* orthorhombic TiV$_2$Pt$_6$ (space group No. 71): DFT-r2SCAN E$_{form}$ -0.72 eV per atom
* tetragonal Be$_4$TeSe$_3$ (space group No. 121): r²SCAN+rVV10 E$_{form}$ -0.80 eV per atom
* rhombohedral GaAlSiO$_4$ (space group No. 161): DFT-r2SCAN E$_{form}$ -2.60 eV per atom
* cubic NaBaCdBi (space group No. 216): r²SCAN+rVV10 E$_{form}$ -0.58 eV per atom
* monoclinic Sn$_7$SiO$_4$ (space group No. 5): DFT-r2SCAN E$_{form}$ -1.09 eV per atom
* orthorhombic Be$_3$SeS$_2$ (space group No. 44): DFT-HSE06 E$_{form}$ -1.10 eV per atom
* Li3Ag4Fe2Cr3O16 (space group Cm): r²SCAN+U E$_{form}$ -1.43 eV per atom
* orthorhombic CsLuCdSe$_3$ (space group No. 63): HSEsol E$_{form}$ -1.51 eV per atom
* TlPb6BiNiSi6O21 (space group R3c): DFT-r2SCAN E$_{form}$ -2.14 eV per atom
* BaZrO3 (space group R-3), no spin: r²SCAN+rVV10 E$_{form}$ -3.52 eV per atom [measured: BaZrO3 (Pm-3m): formation enthalpy -1780 kJ/mol (298 K, Barin's thermochemical tables)]
* trigonal MoO$_2$ (space group No. 157): DFT-HSE06 E$_{form}$ -1.74 eV per atom [measured: MoO2 (P21/c): formation enthalpy -139.5 kcal/mol (298 K)]
* tetragonal CaCu$_2$O$_4$ (space group No. 88): DFT-r2SCAN E$_{form}$ -1.50 eV per atom
* PdGeSe (space group Pca21): DFT-r2SCAN E$_{form}$ -0.44 eV per atom
* Fe3Zn (space group Fm-3m): DFT-r2SCAN E$_{form}$ 0.05 eV per atom
* CaMgHf3C2O3 (space group R3m): DFT-r2SCAN E$_{form}$ -2.19 eV per atom
* monoclinic MgSb$_2$Se$_2$S$_2$ (space group No. 12): DFT-r2SCAN E$_{form}$ -0.69 eV per atom
* orthorhombic Co$_2$BC (space group No. 38): DFT-r2SCAN E$_{form}$ 0.23 eV per atom
* TiTaRu4AlSi (space group P4/mmm): DFT-HSE06 E$_{form}$ -1.08 eV per atom
* PbPd3O8 (space group Pm): DFT-r2SCAN E$_{form}$ -0.54 eV per atom
* rhombohedral Sr$_4$SnTe$_5$ (space group No. 166): r²SCAN+rVV10 E$_{form}$ -1.66 eV per atom
* Ruddlesden-Popper Sr2TiO4 (space group I4/mmm): DFT-r2SCAN E$_{form}$ -3.35 eV per atom [measured: formation enthalpy -2288 kJ/mol (298 K, Kubaschewski's thermochemical tables)]
* orthorhombic TiGeO$_4$ (space group No. 31): DFT-r2SCAN E$_{form}$ -2.56 eV per atom
* hexagonal Fe$_3$ZnSn$_2$ (space group No. 191): DFT-r2SCAN E$_{form}$ 0.10 eV per atom
* CaBiMgSbO6 (space group P21): DFT-HSE06 E$_{form}$ -2.01 eV per atom
* monoclinic CuC$_2$H$_6$SeCl (space group No. 14): HSE06+D3 E$_{form}$ -0.24 eV per atom
* monoclinic Hg$_2$SnS$_2$Br$_2$ (space group No. 14): r²SCAN+rVV10 E$_{form}$ -0.50 eV per atom
* Mg4InGa3Sb4Se4 (space group P3m1): r²SCAN+rVV10 E$_{form}$ -0.78 eV per atom
* Rb4LiSn8TeBr3Cl16 (space group P1): HSEsol E$_{form}$ -1.28 eV per atom
* tetragonal Y$_2$MgAu$_6$ (space group No. 139): DFT-r2SCAN E$_{form}$ -0.75 eV per atom
* orthorhombic PtBeSi (space group No. 62): DFT-r2SCAN E$_{form}$ -0.42 eV per atom
* cubic Na$_3$Sc$_2$V$_3$O$_{12}$ (space group No. 230): DFT-r2SCAN E$_{form}$ -2.90 eV per atom
* rhombohedral Hf$_3$O$_3$N$_2$ (space group No. 166): DFT-HSE06 E$_{form}$ -2.63 eV per atom